Na$_4$CuHgO$_3$ (P4/mmm)
functional: r2SCAN meta-GGA
net magnetic moment μ: 0.0 μB/atom

ScZrMn3Co (Cm)
functional: r2SCAN meta-GGA
remark: the magnetic order is undecided
net magnetic moment μ: 0.4 μB/atom

Ti3CdC2 (R-3m)
functional: r2SCAN meta-GGA
shear strain corresponding to the ideal shear strength: 10 %
(001)[100] ideal shear strength: 3.9 GPa

3R-CuCrO$_2$
functional: r2SCAN+U
formation energy: -1.8 eV/atom
lab value: formation enthalpy = -670.8 kJ/mol (delafossite 3R, powder, 298 K, third-law analysis of literature emf data with measured heat capacity)

V$_4$Fe$_8$Ga$_3$Si (Pm$\bar{3}$m)
functional: r2SCAN meta-GGA
formation energy: -0.2 eV/atom

WMn$_2$B$_2$ (Amm2)
functional: r2SCAN meta-GGA
largest local moment: 2.61 μB
magnetization: 0.00 T
magnitude of the spin polarisation P at the Fermi energy: 0.00 %
energy of the lowest non-ferromagnetic order relative to the ferromagnetic state: -30 meV per magnetic atom

TaRbS3 (P63mc)
functional: HSEsol
calculated minimum direct band gap: 0.83 eV
calculated band gap with SOC: 0.83 eV
density ρ: 4.65 g/cm^3
E$_{hull}$ (compound itself excluded from the hull): 39 meV/atom

RuCrO5 (C2/c)
functional: HSE06+D3
largest local moment: 0.79 μB
magnetization: 0.00 T

V$_3$Te (Pm$\bar{3}$n)
functional: PBEsol+DMFT at 600 K with a fixed double counting, paramagnetic
calculated paramagnetic-phase band gap from dynamical mean-field theory: 0.0 eV
DMFT mass enhancement 1/Z: 1.28
DMFT electronic specific heat coefficient per formula unit: 8.1 mJ/(mol K²)
equal-time local moment from DMFT: 1.9 μB
long-lived local magnetic moment (DMFT): 0.15 μB

Ti$_4$CO$_2$ (Cmmm)
functional: r2SCAN+rVV10
net magnetic moment μ: 0.0 μB/atom

BaPdAl2O5 (Cmcm)
functional: HSE06 hybrid DFT
calculated band gap: 4.1 eV

Ni$_3$NbO$_6$ (P$\bar{3}$m1)
functional: r2SCAN+U
calculated band gap: 0.0 eV